Within r2SCAN meta-GGA, ZrTa2C3 (space group P-3m1) is found to have an elongation of the Wulff shape of 1, a flatness of the equilibrium crystal habit of 1, a Wulff area ratio A_{hkl}/A_total for the dominant form of 100 %, a mean surface energy of the equilibrium morphology of 1.73 J m⁻², a formation energy of a 5-nanometer particle of -0.640 eV per atom and a sphericity of the equilibrium crystal shape of 0.81.

In2SnTe4 (space group I-4) was studied in HSE06 hybrid DFT, where its theoretical smallest direct gap equals 1.19 eV.

Within DD-RSH-CAM with spin-orbit coupling, Li2BaSnS4 (space group I-42m) is found to have a theoretical E_gap of 4.45 eV. When it is measured, the band gap is 3.07 eV (powder).

the Y4SiN3 (10-16) surface (space group P63/mmc) was studied in r2SCAN meta-GGA, where its E_vac − EF equals 3.01 eV.